{"formula": "CuCo7", "sg": "#225", "xc": "DFT-PBEsol", "remark": "without LO-TO splitting", "highest-frequency Γ mode without LO–TO splitting [cm-1]": 296}
{"formula": "Al3NiCoRu", "sg": "#99", "xc": "DFT (r2SCAN)", "E_f [eV atom⁻¹]": -0.66}
{"formula": "LaCaNO", "sg": "#160", "xc": "DFT-PBEsol", "effective mass of electrons [m_e]": 0.60}
{"formula": "In4AlAs3Sb2", "sg": "Cm", "xc": "SevenNet-l3i5+D3(BJ) (machine-learned potential)", "E_f [eV atom⁻¹]": -0.15}
{"formula": "Cd2BaO3", "sg": "#164", "xc": "WC", "mean atomic volume [Å3/atom]": 15.1}
{"formula": "ε-TiO", "measured": "a = 4.994, c = 2.877 Å (single crystal, X-ray diffraction); TiO (phase not stated): density = 4.9 g/cm³", "xc": "DFT (r2SCAN)", "unit-cell parameter a [Å]": 4.978, "unit-cell parameter c [Å]": 2.868, "density [g/cm^3]": 5.170, "average distance from each atom to its closest neighbor [Å]": 2.008, "shortest Ti–neighbor distance in the first coordination shell [Å]": 1.963, "longest Ti–neighbour distance in the first coordination sphere [Å]": 2.097}
{"formula": "Al5P2As2Sb", "sg": "#44", "case": "at 4 GPa", "xc": "revTPSS", "theoretical band gap [eV]": 0.77}
{"formula": "Li6S2Se", "sg": "#139", "case": "+1.5% biaxial strain in the (001) plane", "xc": "DFT (r2SCAN)", "static dielectric constant κ": 7.7}
{"formula": "ordered In0.2Al0.8N", "sg": "#82", "xc": "DFT (r2SCAN)", "remark": "doubtful", "hole effective mass (harmonic mean over directions) [m_e]": 0.650}
{"formula": "ZnIr3", "sg": "#187", "case": "on the lattice of Co3Zn", "xc": "DFT (r2SCAN)", "theoretical band gap [eV]": 0.00}
{"formula": "CeMg2Si2-type Pd2BaAs2", "xc": "DFT-PBEsol", "mean density of states in a window of roughly ±0.2 eV centred on EF [states/eV per atom]": 0.472, "unscreened plasma energy averaged over polarisation directions [eV]": 4.179, "in-plane Drude plasma frequency [eV]": 4.534, "c-axis Drude plasma frequency [eV]": 3.357, "orientationally averaged ρλ figure of merit [10⁻¹⁶ Ω m²]": 19.92, "in-plane ρ0 × λ (⊥ c) [10⁻¹⁶ Ω m²]": 17.14}
{"formula": "ordered Cs0.5K0.5F", "sg": "#166", "xc": "PBEsol+D3(BJ)", "E_f [eV atom⁻¹]": -2.98}
{"formula": "Cd2Hg2SeTe3", "sg": "#38", "xc": "DFT (r2SCAN)", "lowest ω_opt(Γ) (< 0 if imaginary) [cm-1]": 17.82, "average lattice thermal conductivity at 300 K [W/m-K]": 0.916, "mean κ_lat of the monoisotopic crystal at T = 300 K [W/m-K]": 0.918}
{"formula": "SnPb4STe4", "sg": "#166", "case": "-1% biaxial strain in the (10-10) plane", "xc": "PET-OMAD-S (machine-learned potential)", "lowest ω_opt(Γ) (< 0 if imaginary) [cm-1]": 30.52}
{"formula": "WCs2O4", "sg": "#121", "xc": "DFT-PBEsol", "elastic constant C33 [GPa]": 15.62, "elastic constant C44 [GPa]": 0.78, "ν_VRH": 0.445, "vL (polycrystal) [km s⁻¹]": 2.165, "transverse sound velocity vt of the polycrystalline aggregate [km s⁻¹]": 0.679, "Debye temperature from elastic wave velocities [K]": 72.45}
{"formula": "La2InGe3Al4", "sg": "#38", "xc": "MACE-MPA-0 (machine-learned potential)", "lowest ω_opt(Γ) (< 0 if imaginary) [cm-1]": 54.91}
{"formula": "Ti3NbC4", "sg": "#65", "xc": "DFT (r2SCAN)", "mean atomic volume [Å3/atom]": 10.4}
{"formula": "Al9Ni2Sr", "sg": "#191", "xc": "PBEsol+DMFT", "highest long-lived on-site d-electron moment in the paramagnetic (PM) phase [μB]": 0.032, "highest instantaneous on-site magnetic moment of the d electrons [μB]": 0.942, "ratio of the quasiparticle effective mass to the band mass": 1.030}
{"formula": "L12 SnNi3", "xc": "DFT (r2SCAN)", "mean density of states in a window of roughly ±0.2 eV centred on EF [states/eV per atom]": 0.668, "⟨vF⟩ [10⁵ m/s]": 1.505, "orientationally averaged ρλ figure of merit [10⁻¹⁶ Ω m²]": 28.44}
{"formula": "Sc3Ga", "sg": "Pm-3m", "xc": "hybrid DFT (HSE06)", "E_f [eV atom⁻¹]": -0.32}
{"formula": "Ruddlesden-Popper Sr2TiO4", "sg": "I4/mmm", "measured": "volume = 13.58 Å³/atom (diffraction)", "xc": "LAK", "mean atomic volume [Å3/atom]": 14.0}
{"formula": "Zn2SnRb2Te4", "sg": "#12", "xc": "PET-MAD-S 1.6 (machine-learned potential)", "mean atomic volume [Å3/atom]": 34.2}
{"formula": "Ni3ZnSi2", "sg": "P6/mmm", "xc": "DFT-PBEsol", "elastic constant C33 [GPa]": 351.1, "elastic constant C44 [GPa]": 88.20, "unscreened plasma energy averaged over polarisation directions [eV]": 5.288, "in-plane Drude plasma frequency [eV]": 3.270, "c-axis Drude plasma frequency [eV]": 7.905, "orientationally averaged ρλ figure of merit [10⁻¹⁶ Ω m²]": 11.37}
{"formula": "Cd3Hg2S3Se2", "sg": "R3m", "xc": "PET-OMat-S (machine-learned potential)", "elastic constant C44 [GPa]": 14.31, "ν_VRH": 0.345, "vL (polycrystal) [km s⁻¹]": 3.450, "transverse sound velocity vt of the polycrystalline aggregate [km s⁻¹]": 1.676, "Debye temperature from elastic wave velocities [K]": 184.7}